With B1WC, we obtain for orthorhombic BaSi2 in Pnma, no. 62 (+1.5% biaxial strain in the (010) plane) a calculated VBM–CBM gap of 1.60 eV. When unstrained BaSi2 (Pnma) is measured, the band gap is 1.3 eV.
Calculations on C4H5NO4S in P-1, no. 2 with GW (G₀W₀@r²SCAN) yield a calculated VBM–CBM gap of 6.41 eV.
With GW (G₀W₀@HSE06), we obtain for PtS8SnTi2 in P3m1, no. 156 a calculated VBM–CBM gap of 1.09 eV.
With HSE06, we obtain for As4BGaRb6 in C2, no. 5 a calculated VBM–CBM gap of 1.71 eV.
With TPSS, we obtain for ordered Hf1.5Ti0.5CS in P-3m1, no. 164 a calculated VBM–CBM gap of 0.00 eV.
Calculations on Pb4ScTiZr4 in P4/m, no. 83 with PBEsol+DMFT yield a calculated VBM–CBM gap of 0.00 eV.
Calculations on Ge2N4Si in Fd-3m, no. 227 (-2.25% biaxial strain in the (001) plane, other dimensions held) with HSE06@PBE yield a calculated VBM–CBM gap of 2.96 eV.
With HSE06, we obtain for ordered Ag2FeSnSe3.5S0.5 in Pm, no. 6 (at 4 GPa) a calculated VBM–CBM gap of 1.27 eV.
With HSE06, we obtain for Se3Ti2 in R-3m, no. 166 a calculated VBM–CBM gap of 0.00 eV.
With N12, we obtain for C2N2S in Pbca, no. 61 a calculated VBM–CBM gap of 3.78 eV.
Calculations on C3H5N9 in P-1, no. 2 (at 3 GPa) with HSE06+D3(BJ) yield a calculated VBM–CBM gap of 4.33 eV.
Calculations on AgFr3PRb2Sb in R3m, no. 160 (on the lattice of Fr3K2AgSbP) with PBEsol yield a calculated VBM–CBM gap of 0.73 eV.
Calculations on CIn2NSc6 in P4/mmm, no. 123 with WC yield a calculated VBM–CBM gap of 0.00 eV.
With GW (G₀W₀@PBE), we obtain for B2 ClLi a calculated VBM–CBM gap of 6.72 eV. Experiment gives ClLi (NaCl structure, Fm-3m) a band gap of 9.4 eV.
With HSE06, we obtain for ScGa2 in P6/mmm a calculated VBM–CBM gap of 0.00 eV.
Calculations on Fe14AlSn in Cmmm (+2% biaxial strain in the (010) plane, other dimensions held) with HSE06 yield a calculated VBM–CBM gap of 0.00 eV.
Calculations on CsLaO6Ti2 in P4/mmm, no. 123 with HSEsol yield a calculated VBM–CBM gap of 2.95 eV.
Calculations on SSe3Te2Ti3 in P3m1, no. 156 with HSE06+D3(BJ) yield a calculated VBM–CBM gap of 0.00 eV.
With HSE06, we obtain for rhombohedral Cl3Cr a calculated VBM–CBM gap of 3.90 eV. Measurements on it find an optical gap of 1.76 eV (single crystal, low-temperature absorbance).
Calculations on IrNb in P2/m, no. 10 with r²SCAN yield a calculated VBM–CBM gap of 0.00 eV. In the lab, IrNb (phase not stated) shows a band gap of 0 eV (a metal, no gap).
Calculations on ClGdLa2O4 in P4/mmm, no. 123 with SOGGA yield a calculated VBM–CBM gap of 2.10 eV.
Calculations on ordered Ga0.5Al0.5P0.25Sb0.75 in P1, no. 1 with rSCAN yield a calculated VBM–CBM gap of 1.10 eV.
With GW (G₀W₀@r²SCAN), we obtain for GeHgLi2S2Se2 in Fmm2, no. 42 (on the lattice of Li2HgSiS2Se2) a calculated VBM–CBM gap of 2.58 eV.
Calculations on Ag3SnSr4 in Pmm2, no. 25 with LDA yield a calculated VBM–CBM gap of 0.00 eV.